band alignment in G0W0 (on r2SCAN's bands) gives CdAg2SiTe2S2(100) (space group C2) an ionisation energy by G0W0 of 5.75 eV and an electron affinity by G0W0 at the most stable face of 4.00 eV.
G0W0@r2SCAN, with the vacuum from r2SCAN predicts that the (110) surface of Sr4Bi6O19 (space group I23) (remark: a learned potential puts a cut that couldn't be used 0.17 J/m² lower) has an ionisation energy by G0W0 of 7.19 eV and an electron affinity by G0W0 of 5.14 eV.
band alignment in G0W0 (on r2SCAN's bands) gives zinc-blende CdTe(110) (against: water) an ionisation energy by G0W0 of 6.30 eV, an electron affinity by G0W0 of 4.57 eV, a margin for making hydrogen at pH 7 by G0W0 of -0.54 eV, a margin for making oxygen at pH 7 by G0W0 of 1.05 eV and a limiting margin for splitting neutral water by G0W0 at the most stable face of -0.54 eV. Experiment gives the (110) surface of CdTe (F-43m) an ionisation energy of 5.8 eV ((110) face). Experiment gives CdTe (F-43m) an electron affinity of 4.28 eV.
band alignment in G0W0 (on r2SCAN's bands) predicts that GaCaO2Cl(001) (space group C2/m) has an ionisation energy by G0W0 of 8.36 eV and an electron affinity by G0W0 at the most stable face of 1.92 eV.